CdI2-type MgCl₂ / PBE0@PBE / calculated electronic band gap: 7.68 eV [expt.: MgCl2 (R-3m): band gap 9.2 eV]
TiPdSi2 (space group P21/m) / WC / calculated electronic band gap: 0.00 eV
Mg₂AsI(11-20) surface (space group R3m, #160), slab thickness = 6.7 Å / PW91 / calculated electronic band gap: 1.37 eV
GeO2 (space group Pa-3), (001) surface, 4.8 Å film / HSE06@PBE / calculated electronic band gap: 2.57 eV [expt.: bulk GeO2 (rutile, P42/mnm): optical gap 5.35 eV (direct-allowed transition)]
baddeleyite-type NbNO(010) surface, slab thickness = 7.5 Å / DFT (PBEsol) / calculated electronic band gap: 0.87 eV [expt.: NbNO (P21/c): band gap 2.1 eV (film)]
CdO, (001) film, about 12 Å thick / PBE+D3 / calculated electronic band gap: 0.00 eV
HfVO₄(100) surface (space group P2₁, #4), slab thickness = 4.8 Å / DFT (r2SCAN) / calculated electronic band gap: 0.79 eV
GeSnC2 (space group R3m), (11-20) surface, 5.1 Å film / DFT (PBE) / calculated electronic band gap: 0.00 eV
Pb₂STe (space group C2/m, #12) / DFT (PBEsol) / calculated electronic band gap: 0.41 eV
K2PtSi2 (space group P-3m1) / hybrid DFT (HSE06) (remark: doubtful: the step to a band edge, which was taken from another method's bands, may not hold here) / calculated electronic band gap: 0.18 eV
ZnHgSTe (space group P3m1, #156) / HSE06+D3(BJ) / calculated electronic band gap: 0.60 eV
MoGe2, (001) film, about 12 Å thick, with Si for the outermost Ge / DFT (PBE) / calculated electronic band gap: 0.00 eV
Sn2SiGeO8 (space group Pmmm) / HSE06@PBE / calculated electronic band gap: 2.98 eV
SnGeSe₂ (space group Cm, #8) / B3LYP / calculated electronic band gap: 1.15 eV
Mg2SO (space group P4/mmm), (110) surface, 19.4 Å film / PBE0@PBE / calculated electronic band gap: 5.10 eV
AlBNP (space group P3m1) / GW (G0W0 from PBE) / calculated electronic band gap: 2.19 eV
MoB₄ (space group Immm, #71) / revPBE / calculated electronic band gap: 0.00 eV
Li₃Bi, (0001)-oriented film, t ≈ 8 Å, outermost Li atoms replaced with K / PBEsol+D3(BJ) / calculated electronic band gap: 0.00 eV
villiaumite (NaF), (001) surface, slab thickness = 6.9 Å / HSE06@PBE / calculated electronic band gap: 7.68 eV [expt.: bulk NaF (Fm-3m): band gap 11.5 eV (approximate)]
HfZrO₄ (space group Pc, #7) / DFT (PBE) / calculated electronic band gap: 4.03 eV
AuCuBi(100) surface (space group P4/nmm, #129), slab thickness = 4.2 Å / DFT (PBEsol) / calculated electronic band gap: 0.00 eV
B₄N₃P (space group R-3m, #166), 2D slab, 5L / HSE06@PBE / calculated electronic band gap: 3.74 eV
Ga₂SeS, 2D slab / LDA (VWN) / calculated electronic band gap: 1.88 eV
spinel CdIn₂O₄ / WC / calculated electronic band gap: 0.97 eV
Rb₄PdPtC₄ (space group C2/m, #12) / DFT (r2SCAN) / calculated electronic band gap: 1.44 eV
LaSO(110) surface (space group Cmce, #64), slab thickness = 10.7 Å / DFT (PBE) / calculated electronic band gap: 1.79 eV [expt.: LaSO (Cmce): optical gap 2.56 eV (the onset of absorption within the sulphur pairs, at an unstated temperature, by diffuse reflectance, on a powder)]
PbSnBr₆ (space group R3, #146), 2D slab, 1 layer thick / HSEsol / calculated electronic band gap: 2.67 eV
fcc Pd(001) surface, slab thickness = 17.4 Å / DFT (PBEsol) / calculated electronic band gap: 0.00 eV [expt.: bulk Pd (Fm-3m): band gap 0 eV (a metal, no gap)]
SnSi₂Ge₃(100) surface (space group I-4m2, #119), 8.1 Å layer with hydrogen surface passivation / GLLB-SC / calculated electronic band gap: 1.40 eV
AlBN₂(11-20) surface (space group P3m1, #156), slab thickness = 10.0 Å / DFT (PBEsol) / calculated electronic band gap: 2.58 eV
Ca₂NCl(11-20) surface (space group P-3m1, #164), slab thickness = 3.6 Å / DFT (PBE) / calculated electronic band gap: 0.82 eV
In3AsSb2 (space group P-3m1), (10-10) surface, 14.2 Å film / DFT (PBEsol) / calculated electronic band gap: 0.00 eV